Computed values

| Formula | Space group | System | Theory | Remark | Result | experiment |
|---|---|---|---|---|---|---|
| rutile MoO2 | P4_2/mnm | biaxially strained by +0.75% in the (110) plane | PBEsol | - | net magnetic moment 0.63 μB per atom | - |
| PbHg2STe2 | Imm2 | - | r2SCAN | - | volume 35.6 Å³ per atom | - |
| polar orthorhombic ZrO2 | - | under +3% shear between [010] and [100] | mBEEF | doubtful | mean electron effective mass 1.94 electron masses | - |
| SrPd4O8 | R-3m | - | SCAN+rVV10 | doubtful: the cells may be in different spin or electronic states, so their differences needn't come from the stated change | density of states within about 0.4 eV of the Fermi level 0.776 states/eV per atom | - |
| SrTa2O6 | C2/m | under biaxial strain of +1.5% in the (100) plane, other dimensions fixed | BEEF-vdW | - | hole mass (harmonic mean over directions) 1.497 m_e; energy relative to the unstrained cell 4.251 meV/atom; mean in-plane stress, positive in tension 3.214 GPa | - |
| C4H7BrINS2 | Cc | - | PBEsol | - | volume 14.5 Å³ per atom | volume = 14.56 Å³/atom (293 K, diffraction) |
| CuCoNiSn2 | P3m1 | - | MACE-MPA-0 (machine-learned potential) | - | bulk modulus 111 GPa | - |
| CrRh6Ag | P4/mmm | - | r2SCAN | - | formation energy 0.04 eV per atom | - |
| Rh3In4 | R-3m | - | mBEEF | - | volume 18.1 Å³ per atom | - |
| Fr2TeCl6 | Fm-3m | biaxially strained by +1.6% in the (110) plane | r2SCAN | doubtful | mean electron effective mass 0.74 electron masses | - |
| ZrPtS4 | C2/m | - | TASK | - | mean electron effective mass 0.87 electron masses | - |
| C5H4N2O3Se2 | P-1 | P = 2 GPa | HSE06+D3 | - | theoretical smallest direct gap 3.170 eV; hole mass (harmonic mean over directions) 1.968 m_e | - |
| SrCaHf2O6 | P4/mmm | - | PBE0@PBE | - | theoretical smallest direct gap 6.613 eV | - |
| COS | R3m | P = 1 GPa | HSE06+D3 | - | lattice constant a 6.013 Å; lattice constant c 5.739 Å; density 1.665 g/cm³; mean distance to the nearest neighbour 1.289 Å; shortest distance from O to its first shell of neighbours 1.161 Å; longest distance from O to its first shell of neighbours 1.161 Å | COS (F0_2, R3m) at ambient pressure: a = 6.21, c = 5.87 Å (below 135 K) |
| Ni2AgAl4 | R3m | - | BEEF-vdW | - | formation energy -0.17 eV per atom | - |
| Sr2IrO4 | P4/mmm | -3% biaxial strain in the (100) plane | HSE06 | - | net magnetic moment 0.00 μB per atom | unstrained Sr2IrO4 (I41/acd): saturation moment per atom = 0.02 μB (weak ferromagnetic net moment from canted spins) |